Calculated properties

Cr2CoGa in No. 11 was studied in r2SCAN meta-GGA, where its maximum on-site magnetic moment equals 2.58 μ_B, its spontaneous magnetization equals 0.00 T and its abs(P(EF)) equals 0.00 %. As measured, Cr2CoGa (phase not stated) has a saturation magnetisation of 0.0528 T (possibly incomplete atomic order).
Co3Ni4Pt in No. 47 was studied in r2SCAN meta-GGA, where its maximum on-site magnetic moment equals 2.09 μ_B, its spontaneous magnetization equals 1.20 T, its abs(P(EF)) equals 64 % and its energy by which FM order is favored over the best competing order equals 97 meV per magnetic atom.
Within r2SCAN+rVV10, VMoO5 in No. 31 is found to have a maximum on-site magnetic moment of 0.44 μ_B, a spontaneous magnetization of 0.00 T and an energy by which FM order is favored over the best competing order of -2 meV per magnetic atom. In the lab, VMoO5 (P4/n) shows an ordered moment of 0.41 μB (for V, 2 K, neutron powder diffraction).
AgCuSF6 in No. 4 was studied in r2SCAN+rVV10, where its maximum on-site magnetic moment equals 0.73 μ_B, its spontaneous magnetization equals 0.00 T and its energy by which FM order is favored over the best competing order equals -55 meV per magnetic atom.
CuNiFeKrS4 in P-1 was studied in r2SCAN+rVV10 (remark: the magnetic order is undecided), where its maximum on-site magnetic moment equals 1.89 μ_B, its spontaneous magnetization equals 0.04 T and its abs(P(EF)) equals 62 %.
Within r2SCAN meta-GGA, Ir2O3F in No. 2 (remark: the magnetic order is undecided) is found to have a maximum on-site magnetic moment of 0.15 μ_B, a spontaneous magnetization of 0.05 T, an abs(P(EF)) of 11 % and an energy by which FM order is favored over the best competing order of 0.0 meV per magnetic atom.
Within r2SCAN+U, LaMnHfO5 in No. 129 is found to have a maximum on-site magnetic moment of 3.29 μ_B, a spontaneous magnetization of 0.00 T and an energy by which FM order is favored over the best competing order of -6 meV per magnetic atom.
ZnMn3O4 in No. 25 was studied in r2SCAN+U, where its maximum on-site magnetic moment equals 4.00 μ_B, its spontaneous magnetization equals 0.00 T and its energy by which FM order is favored over the best competing order equals -144 meV per magnetic atom.
Within r2SCAN meta-GGA, CoTi2WN5 in C2/m (remark: the magnetic order is undecided) is found to have a maximum on-site magnetic moment of 1.94 μ_B, a spontaneous magnetization of 0.08 T, an abs(P(EF)) of 41 % and an energy by which FM order is favored over the best competing order of -16 meV per magnetic atom.
Within r2SCAN meta-GGA, V6InSn in No. 200 is found to have a maximum on-site magnetic moment of 1.58 μ_B, a spontaneous magnetization of 0.00 T, an abs(P(EF)) of 0.00 % and an energy by which FM order is favored over the best competing order of -92 meV per magnetic atom.
FeRhO2(SO4) in No. 2 was studied in r2SCAN+U+rVV10, where its maximum on-site magnetic moment equals 3.83 μ_B, its spontaneous magnetization equals 0.00 T and its energy by which FM order is favored over the best competing order equals -5 meV per magnetic atom.
MnSc2HfSe6 in No. 164 was studied in r2SCAN+rVV10, where its maximum on-site magnetic moment equals 4.37 μ_B, its spontaneous magnetization equals 0.00 T and its energy by which FM order is favored over the best competing order equals -21 meV per magnetic atom.
Within r2SCAN+U, PbNi2TiO6 in No. 146 is found to have a maximum on-site magnetic moment of 1.68 μ_B, a spontaneous magnetization of 0.00 T and an energy by which FM order is favored over the best competing order of -23 meV per magnetic atom.
Cu2CoSiTe4 in I-42m was studied in r2SCAN meta-GGA, where its maximum on-site magnetic moment equals 2.21 μ_B, its spontaneous magnetization equals 0.00 T and its energy by which FM order is favored over the best competing order equals -51 meV per magnetic atom.
NiGaO3 in No. 73 was studied in r2SCAN+U, where its maximum on-site magnetic moment equals 1.07 μ_B, its spontaneous magnetization equals 0.24 T and its energy by which FM order is favored over the best competing order equals 8 meV per magnetic atom.
Within r2SCAN+U, LiFe(SO4)F in No. 1 (remark: the magnetic order is undecided) is found to have a maximum on-site magnetic moment of 3.42 μ_B, a spontaneous magnetization of 0.13 T and an energy by which FM order is favored over the best competing order of -4 meV per magnetic atom.
Within r2SCAN meta-GGA, Sc6MnNi in No. 41 is found to have a maximum on-site magnetic moment of 3.46 μ_B, a spontaneous magnetization of 0.00 T, an abs(P(EF)) of 0.00 % and an energy by which FM order is favored over the best competing order of -28 meV per magnetic atom.
NaLi12Ni4CuN6 in No. 164 was studied in r2SCAN meta-GGA, where its maximum on-site magnetic moment equals 0.67 μ_B, its spontaneous magnetization equals 0.00 T and its energy by which FM order is favored over the best competing order equals -26 meV per magnetic atom.
Within r2SCAN meta-GGA, Sr4CoFeN4 in P21/m (remark: the magnetic order is undecided) is found to have a maximum on-site magnetic moment of 2.29 μ_B and a spontaneous magnetization of 0.00 T.
Co2TaO5 in No. 2 was studied in HSE06 hybrid DFT, where its maximum on-site magnetic moment equals 2.56 μ_B, its spontaneous magnetization equals 0.00 T and its energy by which FM order is favored over the best competing order equals -8 meV per magnetic atom.
Within r2SCAN+rVV10, LaNbV2Se5 in No. 4 is found to have a maximum on-site magnetic moment of 2.37 μ_B, a spontaneous magnetization of 0.00 T and an energy by which FM order is favored over the best competing order of -227 meV per magnetic atom.
Within r2SCAN meta-GGA, AcPtPb in No. 194 (remark: the magnetic order is undecided) is found to have a maximum on-site magnetic moment of 0.12 μ_B, a spontaneous magnetization of 0.07 T, an abs(P(EF)) of 11 % and an energy by which FM order is favored over the best competing order of 3 meV per magnetic atom.
GeRu2O6 in No. 113 was studied in r2SCAN meta-GGA, where its maximum on-site magnetic moment equals 0.94 μ_B, its spontaneous magnetization equals 0.00 T and its abs(P(EF)) equals 0.00 %.
Mg2Cr5C3 in No. 11 was studied in r2SCAN meta-GGA, where its maximum on-site magnetic moment equals 2.92 μ_B.
Within r2SCAN meta-GGA, Sr3WCr2MnCu2 in No. 164 is found to have a maximum on-site magnetic moment of 3.84 μ_B.
Within r2SCAN+U, NaFeMoO5 in No. 156 is found to have a maximum on-site magnetic moment of 3.85 μ_B, a spontaneous magnetization of 0.00 T and an energy by which FM order is favored over the best competing order of -195 meV per magnetic atom.
MnOs2O6 in Pbcn was studied in r2SCAN+U, where its maximum on-site magnetic moment equals 3.84 μ_B, its spontaneous magnetization equals 0.00 T and its energy by which FM order is favored over the best competing order equals -104 meV per magnetic atom.
LiMnRhO4 in No. 91 was studied in HSE06 hybrid DFT, where its maximum on-site magnetic moment equals 2.65 μ_B, its spontaneous magnetization equals 0.00 T and its energy by which FM order is favored over the best competing order equals -5 meV per magnetic atom.
AuVSe3 in No. 6 was studied in r2SCAN+rVV10 (remark: the magnetic order is undecided), where its maximum on-site magnetic moment equals 1.09 μ_B, its spontaneous magnetization equals 0.10 T and its energy by which FM order is favored over the best competing order equals 0.0 meV per magnetic atom.
Within r2SCAN+rVV10, ZnMnCrTe3 in P3m1 (remark: the magnetic order is undecided) is found to have a maximum on-site magnetic moment of 4.39 μ_B, a spontaneous magnetization of 0.29 T, an abs(P(EF)) of 0.00 % and an energy by which FM order is favored over the best competing order of -57 meV per magnetic atom.
Within r2SCAN meta-GGA, Cu2RuO6 in P42/mnm is found to have a maximum on-site magnetic moment of 0.70 μ_B, a spontaneous magnetization of 0.00 T, an abs(P(EF)) of 0.00 % and an energy by which FM order is favored over the best competing order of -69 meV per magnetic atom.
Fe3MoO6 in No. 206 was studied in r2SCAN+U (remark: the magnetic order is undecided), where its maximum on-site magnetic moment equals 3.40 μ_B, its spontaneous magnetization equals 0.00 T and its energy by which FM order is favored over the best competing order equals -8.7 meV per magnetic atom.